Computed values

formula, space group, system, method, result, lab value
Mg2V2O7, P-1, +1.6% uniaxial strain along [100], HISS, calculated smallest direct gap 5.013 eV, -
CdZn3SiO6, R3m, -, HSE06, calculated smallest direct gap 1.922 eV; hole mass (harmonic mean over directions) 0.983 m_e, -
HgZnTe2, No. 156, -, LC-ωPBE, calculated smallest direct gap 5.088 eV, -
Ga3Al2P2Sb3, R3m, +6.75% shear strain between [11-20] and [1-100], HSE06, calculated smallest direct gap 0.485 eV; energy relative to the unstrained cell 15.94 meV/atom; shear stress 3.029 GPa, -
BaSrSe2O8, No. 148, -, HSE06, calculated smallest direct gap 6.150 eV; hole mass (harmonic mean over directions) 2.792 m_e; shear modulus (Hill average) 17.68 GPa; Young's modulus (Hill average) 46.23 GPa; elastic constant C11 67.12 GPa; elastic constant C12 35.93 GPa, -
MgWN2, No. 186, -, BEEF-vdW, calculated smallest direct gap 1.267 eV, -
Sr2AuO2Br, No. 166, -, RS-DDH, calculated smallest direct gap 4.723 eV, -
mohite (dicopper tin trisulfide), -, "uniaxial ε_[001] = +1%, ε⊥ = 0", HSE06, calculated smallest direct gap 0.528 eV, -
BaBePH, No. 156, -, HSE06, calculated smallest direct gap 2.766 eV, -
BeAuVO4, No. 82, constrained to the BeAgVO4 lattice, HSE06, calculated smallest direct gap 2.370 eV, -
Al2ZrO5, No. 63, (001)-plane biaxial strain: +0.5%, HSE06, calculated smallest direct gap 6.621 eV, -
LaLu2F3At6, No. 8, -, HSE06+D3(BJ), calculated smallest direct gap 2.981 eV; hole mass (harmonic mean over directions) 0.422 m_e; shear modulus (Hill average) 17.13 GPa; Young's modulus (Hill average) 43.99 GPa; Poisson's ratio (Hill average) 0.284, -
gallium monosulfide, No. 166, -1% uniaxial deformation along [0001], HSE06+D3(BJ), calculated smallest direct gap 2.546 eV, "GaS (3-layer polytype, R-3m): band gap = 2.55 eV (film, room-temperature photoluminescence)"
BiN2F5, Immm, -, HSEsol, calculated smallest direct gap 4.584 eV, -
GeSi2, No. 74, -, r²SCAN0, calculated smallest direct gap 2.385 eV, -
Cd2Hg2ZnS5, R3m, +0.75% biaxial strain in the (0001) plane, HSE06, "calculated smallest direct gap 1.161 eV; energy relative to the unstrained cell 0.882 meV/atom; mean in-plane stress, positive in tension 0.766 GPa", -